First-principles data

r²SCAN run on Ru3Zr2Hf (#123) finished: E_f = -0.8 eV atom⁻¹
MACE-MPA-0 (machine-learned potential) run on PdBa2Se (#166) finished: lowest zone-centre optic mode frequency (negative when imaginary) = 62.31 cm^-1
r²SCAN run on cadmium(II) sulfide (#186) finished: calculated band gap Eg = 1.6 eV; vs measured: CdS (cubic, F-43m): band gap 2.41 eV
r²SCAN run on Ga2ZnSeSTe2 (#1), -3% (100) biaxial strain, out-of-plane dimension fixed finished: static k value = 11
rev-vdW-DF2 run on CuBaGe3 (#107) finished: lowest zone-centre optic mode frequency (negative when imaginary) = 89.84 cm^-1
GFN1-xTB (tight binding) run on GeSi5C6 (#25) finished: cell volume per atom = 11 A^3/atom
r²SCAN run on AlBNAs (#25), cell parameters taken from AlBNP (remark: without LO-TO splitting) finished: ω_max(Γ) = 816 cm^-1
OFR2 run on YAuIn (P-62m) finished: cell volume per atom = 22 A^3/atom; vs measured: volume 22.24 Å³/atom (diffraction)
PBEsol run on ScSbO4 (Cmmm), -1% biaxial strain in the (010) plane finished: energy relative to the unstrained structure = 4.405 meV/atom, average in-plane stress (σxx + σyy)/2 (tensile > 0) = -5.841 GPa
r²SCAN run on Sr3Ba3O2Se4 (#5) finished: lowest zone-centre optic mode frequency (negative when imaginary) = -99.08 cm^-1, average high-frequency dielectric constant = 4.670, long-wavelength refractive index n∞ averaged over polarisation directions = 2.161
r²SCAN run on NiGa2Al6 (P-62m) finished: electronic density of states near the Fermi level (within about 0.2 eV) = 0.202 states/eV per atom
HSE06 run on MgNb2Si2 (P4/mbm), on the lattice of MgMo2Si2 finished: electronic density of states near the Fermi level (within about 0.2 eV) = 0.454 states/eV per atom